Calculated properties

At the PBE level, the (100) face of ordered PdGe0.5Si0.5 (space group Pmn21, #31) (3.5 Å thick layer) shows a surface formation energy of 1.01 J/m2.
At the PBE level, Mg on the Ti site (Mg_Ti) in ordered Hf0.5Ti0.5C (space group R-3m, #166) (substitution level 1/7) shows a N(E) within ~0.4 eV of EF of 0.245 states/eV per atom.
According to PBEsol, the (0001) face of hcp magnesium (10.3 Å thick layer) has an electron work function of 3.80 eV. Measurements on it find a work function of 3.84 eV (hcp, (0001) face).
At the PBE+D3(BJ) level, a neutral missing Te atom (V_Te) (next to 3 Sb) in Hg2Sb2Te5 (space group P-3m1, #164) (supercell of 36 atoms) shows a N(E) within ~0.4 eV of EF of 0.376 states/eV per atom.
According to r2SCAN, the (001) face of Au2Mn (space group I4/mmm, #139) (13.0 Å thick layer) has a net spin moment of 1.47 μB/atom.
At the PBEsol level, the (11-20) face of ordered Ga0.8Al0.2Sb (space group R3m, #160) (6.5 Å thick layer) shows a nearest-neighbor distance averaged over all atoms of 2.646 Å, a height difference between the highest and lowest nuclei in the film of 4.886 Å and a minimum atomic pair distance r_min of 2.632 Å.
At the PBEsol level, ordered K2Se1.5S1.5 (space group P1, #1) shows a calculated E_gap of 0.85 eV.
According to HSE06, the (010) surface of TiSiN2O (space group Cc) (11.6 Å film) has a calculated Eg^dir of 3.062 eV.
According to LDA, ordered Sn0.5Ge0.5Se (space group P4/mmm, #123) has a volume per atom of 23.3 Å³ per atom.
At the PBE level, the (110) face of ordered PbS0.5Se0.5 (space group P4mm, #99) (15.3 Å thick layer) shows a surface formation energy of 0.19 J/m2.
At the HSE06 level, the (100) face of ScYN2 (space group P4/nmm, #129) (6.7 Å thick layer) shows an ionization potential (IP) of 3.68 eV.
At the PBE level, InGaAl2S6 (space group Cm) (remark: doubtful) shows a CBM effective mass of 0.54 m_e.
According to HSE06, cubic indium nitride has a calculated Eg^dir of 0.369 eV. Experimentally, it has a band gap of 0.61 eV (zincblende, direct).
According to PBEsol, Pb substituting for Cu in SrCuP (space group P63/mmc) (1 in 8) has a cell parameter a of 4.098 Å, a lattice constant c of 8.707 Å, a ⟨d⟩ from the doped site to its 3 NNs of 2.667 Å and a per-atom volume change ΔV/V0 of 4.786 %.
According to r2SCAN, a neutral missing As atom (V_As) in Bi3Zr5As (space group P63/mcm, #193) (supercell of 36 atoms) has a N(E) within ~0.4 eV of EF of 0.565 states/eV per atom.
According to WC, the (11-20) face of GaIn2P2Sb (space group P3m1, #156) (4.3 Å thick layer) has an electron affinity (EA) of 3.75 eV.
At the rev-vdW-DF2 level, ZrHf2Se6 (space group C2/m, #12) (remark: doubtful: it includes the strain energy of another functional's geometry) shows an enthalpy of formation of -1.35 eV per atom.
At the r2SCAN level, Ni3Zr3Sb4 (space group I-43d, #220) shows a cell parameter a of 9.093 Å. In the lab, it shows a = 9.062 Å (295 K, diffraction).
According to PBEsol, the (10-10) face of NiPd (space group R-3m, #166) (5.4 Å thick layer) has a nearest-neighbor distance averaged over all atoms of 2.478 Å, a height difference between the highest and lowest nuclei in the film of 4.601 Å and a minimum atomic pair distance r_min of 2.390 Å.
According to PBE, the (110) face of zinc blende gallium phosphide (space group F-43m, #216) (3.9 Å thick layer) has a surface formation energy of 0.57 J/m2. Experiment gives the (110) surface of GaP (F-43m) a surface energy of 1.9 J/m² (zinc-blende, (110) face).
At the r²SCAN+rVV10 level, a nanosheet of ordered Sn0.5Ge0.5Se2 (space group P2/m, #10) (1-layer) shows an ionization potential (IP) of 6.09 eV.
According to revPBE, a neutral missing Cd atom (V_Cd) (6-fold site) in inverse spinel cadmium stannate (space group Imma, #74) (supercell of 28 atoms) has a maximum atom-resolved spin moment of 0.265 μ_B.
At the PBEsol level, a neutral Sn-on-Ge antisite (site 2 of 4) in SnGe4 (space group C2/m) (30-atom cell, Ge-rich) shows a ΔEf of -0.04 eV.
At the PBEsol level, the (010) face of W2TaGe2Si4 (space group Cm, #8) (4.6 Å thick layer) shows a N(E) within ~0.2 eV of EF of 0.589 states/eV per atom.